Calculated properties

CdS (space group P3121, No. 152) / PET-OMAD-S (machine-learned potential) / ΔE_f -0.55 eV/atom; vs measured: CdS (α (hexagonal), P63mc): formation enthalpy = -162 kJ/mol, or -0.84 eV/atom (298 K)
ordered Mg0.375Cd0.5Hg0.125Se (space group Pm, No. 6), ε_biax = -2% in the (010) plane / LDA / electron effective mass 0.09 m0
Na2SiO3 (space group Cmc21, No. 36), ε_biax = +2.4% in the (010) plane / PBEsol+D3 / strain energy per atom 4.771 meV per atom / mean biaxial stress (tension positive) 2.460 GPa
purple plague (Al2Au) / MS2 / volume per atom 18.1 A^3/atom; vs measured: volume = 18.00 Å³/atom (diffraction)